Formula; Space group; Method; Remark; Calculated band gap [eV]; experiment
PuUNa2Te4; P2/m; HSE; -; 0.65; -
BiEu2BaNa3Sb2; Amm2; HSE; -; 1.23; -
V5K3O14; P31m; HSE; -; 3.53; -
TaGaBr6; C2/m; HSE; -; 1.22; -
Cs3Sn2S2O8Cl3; C2/m; HSE; -; 3.97; -
NpRb2F7; C2/c; HSE; -; 3.32; -
AuGeS; Pca21; r²SCAN; -; 0.00; -
VPd2Se6; C2/m; r2SCAN+rVV10; -; 0.00; -
IrCsHBr6; P1; r2SCAN+rVV10; -; 0.13; -
Na3NO4; Pbca; HSE; -; 5.91; -
GaPH4Cl4; I41/a; HSE; -; 5.90; -
CuPrS2; P21/c; HSE; 4f levels left out; 2.05; -
NiBiO4; I41md; HSE; -; 1.00; -
C14H21N3OS; P-1; r2SCAN+rVV10; -; 3.96; -
RbLiCu2Cl4; I222; HSE; -; 3.73; -
BaTi2O5; Pnma; HSE; -; 4.54; BaTi2O5 (C2): band gap = 3.4 eV (single crystal, optical absorption edge)
InAuHf; I4/mmm; HSE; -; 0.00; -
V3AlO9; C2/c; HSE; -; 3.90; -
RuCoRbF6; P-1; HSE; -; 2.53; -
Bi4Sr8OF2; I4/mmm; r2SCAN+rVV10; -; 1.24; -
Pt4Ti2ZrSb4; I-42m; r²SCAN; -; 1.03; -
Mg11Mn2O13; Immm; r2SCAN+U; -; 3.31; -
MnTe2S6; C2/m; HSE; -; 0.25; -
Ca(SCN)2·2H2O; Pnma; HSE; -; 5.20; -
Cs2Li3I5; C2/m; HSE; -; 4.96; -
PuSr2O5; C2/c; r2SCAN+U; -; 1.42; -
AuFrSe2; P4/mbm; r2SCAN+rVV10; -; 0.94; -
ZrCu2Na2S4; C2/m; HSE; -; 0.73; -
C14H15NO; P-1; HSE; -; 4.66; -
Ir3RhEu2; R-3m; HSE; -; 0.00; -
RhSbO4; Cmmm; HSE; -; 1.03; -
CrPSe2S2; C2/m; r2SCAN+rVV10; -; 1.16; -